Calculated properties

Compound	Space group	System	expt.	Functional	Remark	Result
B4AsN3	P-43m	-	-	LDA	without LO-TO splitting	highest zone-center phonon frequency 1155 cm⁻¹
NiCrAs	P-62m, No. 189	-3.6% biaxial strain in the (0001) plane	-	PBEsol	-	calculated band gap 0.00 eV
Co3Sb4O6F6	I-43m, No. 217	-	-	r2SCAN	-	net magnetic moment 0.16 μB per atom
BiGeSbTe4	I-4m2, No. 119	-	-	LDA	-	formation energy -0.01 eV per atom
Al2Ni	I4/mmm, No. 139	-	-	PET-OMat-S (machine-learned potential)	-	volume 13.3 Å³ per atom
Heusler Co2FeGe	Fm-3m, No. 225	-	-	PBE	-	mean Fermi velocity 2.832 10⁵ m/s; largest spin moment on one atom 2.806 μB
SnCuAu2	Pmm2, No. 25	-	-	vdW-DF-cx	-	formation energy -0.02 eV per atom
BiGaCr6	P-6m2, No. 187	-	-	SevenNet-0 (machine-learned potential)	without LO-TO splitting	highest zone-center phonon frequency 277 cm⁻¹
SiGe	P-6m2	-1% biaxial strain in the (10-10) plane	Si0.5Ge0.5 (diamond-type random alloy, Fd-3m): highest zone-centre phonon = 490 cm⁻¹ (film, 300 K, Raman scattering)	Tersoff (force field)	without LO-TO splitting	highest zone-center phonon frequency 515 cm⁻¹
ordered SnS1.5Se0.5	P3m1, No. 156	-	-	LDA	doubtful: it includes the strain energy of another functional's geometry	formation energy -0.21 eV per atom
FeCrAs2	P-3m1, No. 164	-	-	MACE-MPA-0 (machine-learned potential)	doubtful: it relaxed to a cell whose proportions differ from the given one's by over 8%	formation energy -0.12 eV per atom
Os2P2NCl	Pc, No. 7	-	-	r2SCAN	doubtful: it includes the strain energy of another functional's geometry	formation energy 0.05 eV per atom
Zn6S3SeTe2	P3m1, No. 156	+0.8% biaxial strain in the (0001) plane	-	MACE-MPA-0+D3(BJ) (machine-learned potential)	-	volume 23.1 Å³ per atom
NiAs-type MoN	P6_3/mmc, No. 194	at 2.5 GPa	MoN (hexagonal) at ambient pressure: density = 9.2 g/cm³ (298 K)	PBE	-	lattice constant a 2.850 Å; lattice constant c 5.679 Å; density 9.139 g/cm³; mean distance to the nearest neighbour 2.173 Å; shortest distance from N to its first shell of neighbours 2.173 Å; longest distance from N to its first shell of neighbours 2.173 Å
TiSiC2	P3m1	P3m1 order with 12% unlike pairs	-	PET-OMAD-S (machine-learned potential)	-	formation energy -0.15 eV per atom
α-quartz SiO2	P3_221, No. 154	-	formation enthalpy = -911 kJ/mol (α quartz, 298.15 K)	MACE-MPA-0 (machine-learned potential)	-	formation energy -2.97 eV per atom
Cd3PbTe4	R3m, No. 160	-	-	PET-MAD-S 1.6 (machine-learned potential)	without LO-TO splitting	highest zone-center phonon frequency 153 cm⁻¹
chalcopyrite InAgS2	-	-3% biaxial strain in the (110) plane, other dimensions held	-	PBEsol	-	mean electron effective mass 0.07 electron masses
Li2SbNbO6	R-3	-	-	GW (G0W0 from PBE)	-	calculated band gap 4.49 eV
GeSi2N4	R3m, No. 160	-3% uniaxial strain along [0001]	-	PET-OMat-S (machine-learned potential)	-	volume 8.8 Å³ per atom
NiPdGe2	Pmc2_1, No. 26	-	-	PET-OMat-S (machine-learned potential)	-	formation energy -0.36 eV per atom
FeI2	-	ultrathin sheet	-	WC	-	density of states within about 0.2 eV of the Fermi level 1.173 states/eV per atom; spin polarisation near the Fermi level -99.99 %; largest spin moment on one atom 3.456 μB
ZnLi2	P6/mmm, No. 191	-	-	PBEsol	-	volume 14.8 Å³ per atom
NbW3S3Se5	Cm	-	-	RPBE	doubtful	density of states within about 0.4 eV of the Fermi level 0.267 states/eV per atom
Hf2CN	C2/m, No. 12	-	-	PBE	-	density of states within about 0.4 eV of the Fermi level 0.205 states/eV per atom
Al2InSb3	I-4m2, No. 119	on the lattice of GaAl2Sb3	-	SevenNet-l3i5 (machine-learned potential)	-	lowest optical phonon at the zone centre (negative if imaginary) 37.14 cm⁻¹
Ba3BPO7	P63mc	-	-	PBE	-	calculated band gap 3.44 eV
Sc6Se2Te7	C2/m, No. 12	-	-	PET-OMat-S+D3(BJ) (machine-learned potential)	-	lowest optical phonon at the zone centre (negative if imaginary) 57.51 cm⁻¹
3R-MoSSe	R3m	-	-	GFN1-xTB (tight binding)	doubtful: it relaxed to a cell whose proportions differ from the given one's by over 8%	volume 18.6 Å³ per atom
LaNi4Cu	P-6m2	-	-	r2SCAN	-	net magnetic moment 0.16 μB per atom
ordered Cs0.25K0.75Cl	Pm-3m, No. 221	-0.8% biaxial strain in the (001) plane	-	CHGNet 0.3.0 (machine-learned potential)	-	energy relative to the unstrained cell 0.588 meV/atom; mean in-plane stress, positive in tension -0.302 GPa
Al3YLa2O9	Cmmm, No. 65	-	-	PBE	-	hole mass (harmonic mean over directions) 0.864 m_e